We ran DFT (PBEsol) on the (0001) surface of CoAl3 [P63/mmc] (11.2 Å film) and found that its E_surf is 1.7 J m⁻². When the (001) surface of HfTiSi [P4/nmm] (14.5 Å film) is calculated with HSEsol+SOC (remark: doubtful: it includes the strain energy of another functional's geometry), the E_surf is 2.1 J m⁻². We ran AM05 on a (010)-oriented orthorhombic K2PdS2 surface [Cmc21] (17.2 Å film) (remark: doubtful: it includes the strain energy of another functional's geometry) and found that its E_surf is 0.5 J m⁻². When a (010)-oriented monoclinic V9W surface [P21/m] (4.2 Å film) is calculated with DFT (PBEsol), the E_surf is 2.8 J m⁻². Measurements on Na (Im-3m) find a mean surface energy of 0.234 J/m² (estimated from the liquid's surface energy at the melting point). We ran EAM (force field) on a (111)-oriented body-centered cubic Na surface (14.5 Å film) and found that its E_surf is 0.2 J m⁻². When a (110)-oriented monoclinic Ca4O3F2 surface [C2/m] (12.6 Å film) is calculated with HSE03 (remark: doubtful: it includes the strain energy of another functional's geometry), the E_surf is 1.5 J m⁻². We ran BLYP on a (010)-oriented monoclinic Zr6N5O surface [C2/m] (14.5 Å film) (remark: doubtful: it includes the strain energy of another functional's geometry) and found that its E_surf is 2.5 J m⁻². We ran DFT (r2SCAN) on a (10-10)-oriented trigonal Pb2CdTe3 surface [P-3m1] (11.6 Å film) and found that its E_surf is 0.3 J m⁻². We ran DFT (r2SCAN) on a (100)-oriented tetragonal MoCoGa surface [I4mm] (11.0 Å film) and found that its E_surf is 2.5 J m⁻². We ran PET-OMat-S (machine-learned potential) on the (110) surface of SrScCuSeTe2 [Cmcm] (4.0 Å film) and found that its E_surf is 0.5 J m⁻². When the (110) surface of MgTaPt2 [P4/mmm] (12.1 Å film) is calculated with DFT-LDA (remark: doubtful: it includes the strain energy of another functional's geometry), the E_surf is 2.3 J m⁻². We ran DFT (PBEsol) on the (311) surface of fcc Ir [Fm-3m] (10.4 Å film) and found that its E_surf is 3.3 J m⁻². When the (100) surface of Ti2PtAl3 [Cmmm] (9.5 Å film) is calculated with rMS-RPBEl (remark: doubtful: it includes the strain energy of another functional's geometry), the E_surf is 2.0 J m⁻². We ran AM05 on a (100)-oriented monoclinic BiVO4 surface [C2] (9.5 Å film) (remark: doubtful: it includes the strain energy of another functional's geometry) and found that its E_surf is 0.5 J m⁻². When a (010)-oriented orthorhombic SrLaIr2Ge4 surface [Amm2] (6.6 Å film) is calculated with optB88-vdW (remark: doubtful: it includes the strain energy of another functional's geometry), the E_surf is 1.3 J m⁻². We ran DFT (r2SCAN) on the (100) surface of SrRh2As2 [P21/c] (8.4 Å film) and found that its E_surf is 0.8 J m⁻².